Computed values

PET-OMat-S (machine-learned potential) run on Au7 W1 in Fm-3m finished: shear modulus (VRH average) = 17.19 GPa, Young's modulus (Voigt–Reuss–Hill average) = 49.68 GPa, c11 = 168.1 GPa, c12 = 142.8 GPa, c44 = 21.12 GPa, νH = 0.445
MACE-MPA-0 (machine-learned potential) run on Zn2Ge3O8 in C2/m finished: shear modulus (VRH average) = 39.42 GPa, Young's modulus (Voigt–Reuss–Hill average) = 107.9 GPa, νH = 0.369, polycrystalline longitudinal elastic wave velocity vl = 5.827 km/s, transverse acoustic velocity vT in polycrystalline form = 2.656 km/s, elastic-constant Debye temperature TD = 402.1 K
rigid-ion Morse (force field) run on Ba1 O9 Zr4 in Pmmn finished: shear modulus (VRH average) = 46.10 GPa, Young's modulus (Voigt–Reuss–Hill average) = 123.4 GPa, νH = 0.339, polycrystalline longitudinal elastic wave velocity vl = 6.202 km/s, transverse acoustic velocity vT in polycrystalline form = 3.061 km/s, elastic-constant Debye temperature TD = 409.7 K
SevenNet-0 (machine-learned potential) run on CaLaFe4Si4 in P4/mmm finished: shear modulus (VRH average) = 46.25 GPa, Young's modulus (Voigt–Reuss–Hill average) = 121.8 GPa, c11 = 206.6 GPa, c12 = 93.09 GPa, c13 = 81.70 GPa, c33 = 118.3 GPa
EAM (force field) run on Co1 Pt5 in Cmmm finished: shear modulus (VRH average) = 76.97 GPa, Young's modulus (Voigt–Reuss–Hill average) = 212.0 GPa, νH = 0.377, polycrystalline longitudinal elastic wave velocity vl = 4.417 km/s, transverse acoustic velocity vT in polycrystalline form = 1.962 km/s, elastic-constant Debye temperature TD = 271.4 K
SevenNet-l3i5 (machine-learned potential) run on Hf3 O1 P1 in Cmcm finished: shear modulus (VRH average) = 64.30 GPa, Young's modulus (Voigt–Reuss–Hill average) = 171.5 GPa, νH = 0.334, polycrystalline longitudinal elastic wave velocity vl = 4.584 km/s, transverse acoustic velocity vT in polycrystalline form = 2.291 km/s, elastic-constant Debye temperature TD = 305.0 K
SevenNet-l3i5 (machine-learned potential) run on Cu4 Mo1 Rh1 in F-43m finished: shear modulus (VRH average) = 72.56 GPa, Young's modulus (Voigt–Reuss–Hill average) = 193.8 GPa, c11 = 297.8 GPa, c12 = 144.8 GPa, c44 = 70.04 GPa, νH = 0.335
PET-OMat-S (machine-learned potential) run on Be2CdZn2Se5 in I-4m2 finished: shear modulus (VRH average) = 29.24 GPa, Young's modulus (Voigt–Reuss–Hill average) = 75.29 GPa, c11 = 102.2 GPa, c12 = 25.50 GPa, c13 = 46.37 GPa, c33 = 91.55 GPa
PET-OMat-S (machine-learned potential) run on S1 Te2 Zn3 in I2_12_12_1 finished: shear modulus (VRH average) = 26.90 GPa, Young's modulus (Voigt–Reuss–Hill average) = 69.03 GPa, highest phonon frequency at q = 0 for the cell used in the calculation = 255.8 cm^-1, total-energy difference E − E(ordered C222) = 3.737 meV per atom, νH = 0.283, polycrystalline longitudinal elastic wave velocity vl = 3.969 km/s
PET-OMAD-S (machine-learned potential) run on Sc4ZrCd5 in P4/mmm, on the lattice of Sc4ZrZn5 finished: shear modulus (VRH average) = 41.22 GPa, Young's modulus (Voigt–Reuss–Hill average) = 113.0 GPa, c11 = 158.7 GPa, c12 = 136.7 GPa, c13 = 139.2 GPa, c33 = 160.3 GPa
MACE-MPA-0 (machine-learned potential) run on C1 Ga2 Ir2 Ni4 in P4/mmm finished: shear modulus (VRH average) = 64.73 GPa, Young's modulus (Voigt–Reuss–Hill average) = 174.5 GPa, c11 = 298.6 GPa, c12 = 122.9 GPa, c13 = 159.2 GPa, c33 = 241.6 GPa
PET-OMat-S (machine-learned potential) run on Cu1 La3 in P4/mmm finished: shear modulus (VRH average) = 17.33 GPa, Young's modulus (Voigt–Reuss–Hill average) = 43.77 GPa, relative energy E_rel (reference: Pnma structure) = 8.30 meV per atom, νH = 0.263, polycrystalline longitudinal elastic wave velocity vl = 2.861 km/s, transverse acoustic velocity vT in polycrystalline form = 1.622 km/s
PET-OMAD-S (machine-learned potential) run on Mo15 Ta1 in Pm-3m finished: shear modulus (VRH average) = 91.09 GPa, Young's modulus (Voigt–Reuss–Hill average) = 244.1 GPa, c11 = 418.7 GPa, c12 = 171.2 GPa, c44 = 74.06 GPa, νH = 0.340
PET-OMat-S (machine-learned potential) run on Cu1 In4 in I4_1/a finished: shear modulus (VRH average) = 7.93 GPa, Young's modulus (Voigt–Reuss–Hill average) = 21.92 GPa, c11 = 54.81 GPa, c12 = 18.62 GPa, c13 = 18.59 GPa, c33 = 58.27 GPa
GGA-PBEsol run on YVO4 in I41/amd finished: shear modulus (VRH average) = 50.70 GPa, Young's modulus (Voigt–Reuss–Hill average) = 135.5 GPa, c11 = 248.2 GPa, c12 = 50.71 GPa, c13 = 87.29 GPa; vs experimental value: Young's modulus 133 GPa, C11 244.5 GPa (zircon, 300 K, ultrasonic), C12 48.9 GPa, C13 81.2 GPa
MACE-MPA-0 (machine-learned potential) run on B4 Sr1 Ta1 in P6/mmm finished: shear modulus (VRH average) = 153.8 GPa, Young's modulus (Voigt–Reuss–Hill average) = 360.4 GPa, c11 = 390.6 GPa, c12 = 71.11 GPa, c13 = 85.58 GPa, c33 = 380.4 GPa
BEEF-vdW run on I4 Mg1 V1 in P2/m finished: shear modulus (VRH average) = 7.53 GPa, Young's modulus (Voigt–Reuss–Hill average) = 19.14 GPa, largest local spin magnetic moment μ_spin = 2.681 μ_B, νH = 0.271
PET-OMat-S (machine-learned potential) run on Mn1 O3 Sr2 in C2/c (remark: not the ground state) finished: shear modulus (VRH average) = 32.27 GPa, Young's modulus (Voigt–Reuss–Hill average) = 83.54 GPa, νH = 0.295, polycrystalline longitudinal elastic wave velocity vl = 4.872 km/s, transverse acoustic velocity vT in polycrystalline form = 2.629 km/s, elastic-constant Debye temperature TD = 343.2 K
GGA-PBEsol run on Br6 Mg1 Sn1 in R-3 finished: shear modulus (VRH average) = 14.85 GPa, Young's modulus (Voigt–Reuss–Hill average) = 36.97 GPa, c11 = 38.15 GPa, c12 = 10.23 GPa, c13 = 18.43 GPa
MACE-MPA-0 (machine-learned potential) run on Ca2 Cd1 Ge3 Pt4 in P-4m2 finished: shear modulus (VRH average) = 15.87 GPa, Young's modulus (Voigt–Reuss–Hill average) = 44.87 GPa, c11 = 102.7 GPa, c12 = 63.88 GPa, c13 = 91.61 GPa, c33 = 130.3 GPa
MACE-MPA-0 (machine-learned potential) run on Pb3GeSe4 in I4/mmm finished: shear modulus (VRH average) = 22.93 GPa, Young's modulus (Voigt–Reuss–Hill average) = 59.21 GPa, c11 = 109.2 GPa, c12 = 16.38 GPa, c13 = 16.34 GPa, c33 = 108.8 GPa
MACE-MPA-0 (machine-learned potential) run on Ag1 Cu3 Pd1 in C2/c finished: shear modulus (VRH average) = 39.17 GPa, Young's modulus (Voigt–Reuss–Hill average) = 106.4 GPa, νH = 0.358, polycrystalline longitudinal elastic wave velocity vl = 4.287 km/s, transverse acoustic velocity vT in polycrystalline form = 2.016 km/s, elastic-constant Debye temperature TD = 280.6 K
MACE-MPA-0 (machine-learned potential) run on Ba4 Ga1 O8 Ta1 in Cmmm finished: shear modulus (VRH average) = 45.77 GPa, Young's modulus (Voigt–Reuss–Hill average) = 118.2 GPa, νH = 0.291, polycrystalline longitudinal elastic wave velocity vl = 4.801 km/s, transverse acoustic velocity vT in polycrystalline form = 2.605 km/s, elastic-constant Debye temperature TD = 341.2 K
PET-OMat-S (machine-learned potential) run on Co4 Ge6 Ti1 in I-42m finished: shear modulus (VRH average) = 63.12 GPa, Young's modulus (Voigt–Reuss–Hill average) = 164.2 GPa, c11 = 241.6 GPa, c12 = 76.61 GPa, c13 = 83.72 GPa, c33 = 268.8 GPa